Calculated properties

crystal & space group & lab value & functional & result \\
\hline
W3MoO12 & Pmm2 & - & PBE & lattice constant a 5.342 Å; lattice constant b 10.69 Å; lattice constant c 4.030 Å \\
GdPd3 & Pm-3m & a = 4.08 Å (diffraction) & PBEsol & lattice constant a 4.075 Å; density 11.70 g/cm³; mean distance to the nearest neighbour 2.881 Å; shortest distance between two atoms 2.881 Å \\